Formula  Symmetry  Functional  Result  measured
A-type europium(III) oxide  -  HSE  ion-clamped dielectric constant 4.34; n 2.08; double refraction 0.029; below-gap reflectance 0.123; electronic polarizability αe 9.01 Å³ per formula unit  Eu2O3 (B, C2/m): refractive index 2.07 (at 589 nm); Eu2O3 (Ia-3): electronic permittivity 4.4 (from n squared)
SrSnSe2  Cm  HSE  ion-clamped dielectric constant 11.2; n 3.34; double refraction 0.601; below-gap reflectance 0.291; electronic polarizability αe 21.7 Å³ per formula unit  -
Mg2V3O8  C2/m, #12  r²SCAN+U and HSE06  ion-clamped dielectric constant 4.56; ionic contribution to the dielectric constant 19.1; n 2.14; double refraction 0.441; below-gap reflectance 0.131; electronic polarizability αe 17.7 Å³ per formula unit  -
Sr2RhF7  P2_1/c, #14  HSE  ion-clamped dielectric constant 2.44; n 1.56; double refraction 0.025; below-gap reflectance 0.048; electronic polarizability αe 10.8 Å³ per formula unit  -
open-framework silicon (Si24)  Cmcm, #63  r²SCAN  ion-clamped dielectric constant 11.4; ionic contribution to the dielectric constant 0.14; n 3.38; double refraction 0.412; below-gap reflectance 0.295; electronic polarizability αe 4.02 Å³ per formula unit  Si (Fd-3m): electronic permittivity 11.9 (optical frequency), refractive index 3.48 (at 1550 nm)
Mg4B6O12S  I-43m, #217  HSE  ion-clamped dielectric constant 2.80; n 1.67; double refraction 0.000; below-gap reflectance 0.063; electronic polarizability αe 20.3 Å³ per formula unit  -
Sr2LaV3O9  C2/m, #12  HSE  ion-clamped dielectric constant 6.33; n 2.52; double refraction 0.270; below-gap reflectance 0.186; electronic polarizability αe 26.7 Å³ per formula unit  -
alpha′-NaV2O5  -  HSE  ion-clamped dielectric constant 19.3; n 4.40; double refraction 5.299; below-gap reflectance 0.396; electronic polarizability αe 20.0 Å³ per formula unit  electronic permittivity 3.9 (single crystal, along c, 300 K, oscillator fit to infrared reflectivity)
Ge3As4  P-43m, #215  HSE  ion-clamped dielectric constant 15.5; n 3.93; double refraction 0.000; below-gap reflectance 0.353; electronic polarizability αe 32.2 Å³ per formula unit  -
Rb2Si2S5  C2/c, #15  r²SCAN and r²SCAN+rVV10  ion-clamped dielectric constant 3.52; ionic contribution to the dielectric constant 2.83; n 1.88; double refraction 0.016; below-gap reflectance 0.093; electronic polarizability αe 26.8 Å³ per formula unit  -
Mg3Cr2O8  C222_1, #20  r²SCAN+U and HSE06  ion-clamped dielectric constant 3.82; ionic contribution to the dielectric constant 7.61; n 1.95; double refraction 0.055; below-gap reflectance 0.104; electronic polarizability αe 16.3 Å³ per formula unit  -
Ba2PtSnO6  R-3m, #166  HSE  ion-clamped dielectric constant 4.67; n 2.16; double refraction 0.152; below-gap reflectance 0.135; electronic polarizability αe 19.2 Å³ per formula unit  -